Crystal	Symmetry	Case	Functional	Remark	Volume [Å³ per atom]	expt.
Mg2AsPS6	R3	-	MACE-MPA-0+D3(BJ) (machine-learned potential)	-	21.0	-
HgGaAlTe2Se2	C2	-	DFT-r2SCAN	-	29.6	-
Cs2SI3ClBr2	Fmm2	-	DFT-PBEsol	-	35.8	-
CaCuTeF	P4/nmm	under biaxial strain of +1.5% in the (001) plane	vdW-DF3-opt2	-	18.8	-
Eu2AgMg	Amm2	-	DFT-r2SCAN	doubtful: it relaxed to a cell whose proportions differ from the given one's by over 8%	31.5	-
K2ZnSe2	Ibam	-	vdW-DF2	-	31.9	-
RbB3S5	P1	-	DFT-PBEsol	-	21.6	-
K3Cu3P2	R-3m	at 4 GPa	PET-OMat-S+D3(BJ) (machine-learned potential)	-	20.0	K3Cu3P2 (R-3m) at ambient pressure: volume 23.53 Å³/atom (diffraction)
SiTe2F5	C2/m	-	r2SCAN+D3(BJ)	-	17.0	-
FeBe3	P4/mmm	-	r2SCAN-L	not the ground state; doubtful: it relaxed to a cell whose proportions differ from the given one's by over 8%	8.5	-
TaAu5	C2/m	-	CHGNet 0.3.0 (machine-learned potential)	doubtful: it relaxed to a cell whose proportions differ from the given one's by over 8%	18.1	-
LuScAs2O8	I-4m2	-	DFT (LDA)	-	11.8	-
ZrN	P-62m	under biaxial strain of +1.2% in the (0001) plane	DFT-PBEsol	-	13.1	unstrained ZrN (Fm-3m): volume 11.99 Å³/atom (diffraction)
SnPb5S2Te4	Cm	-	DFT-HSE06	-	32.1	-
WRhAl	P3_112	-	SevenNet-l3i5 (machine-learned potential)	-	15.0	-
NaY2AgSe4	P2/m	uniaxial strain ∥ [010]: -1%	DFT-r2SCAN	-	24.7	-
Co2NiSi3P6	C2	at 4 GPa	DFT-r2SCAN	-	16.0	-
WZnAl2	I-4m2	under biaxial strain of -2% in the (001) plane	DFT-PBEsol	-	14.0	-
In3Al2GaSb6	P31m	-	DFT (LDA)	-	30.9	-
Ge2N2O	Cmc2_1	uniaxial strain ∥ [010]: +1%	PET-MAD-S 1.6 (machine-learned potential)	-	13.9	unstrained Ge2N2O (Cmc21): volume 13.68 Å³/atom (diffraction)
RuAgZn2	Fm-3m	-	DFT-PBEsol	-	13.9	-
orthorhombic OsB2	Pmmn	under biaxial strain of +2% in the (001) plane	HSEsol	-	9.2	unstrained OsB2 (Pmmn): volume 9.18 Å³/atom (diffraction)
27R-SiC	-	under biaxial strain of +1.6% in the (0001) plane	DFT-r2SCAN	-	10.6	unstrained SiC (27-layer polytype, R3m): volume 10.34 Å³/atom (diffraction)
hexagonal MgB2	-	-	vdW-DF3-opt2	-	9.6	volume 9.68 Å³/atom (diffraction)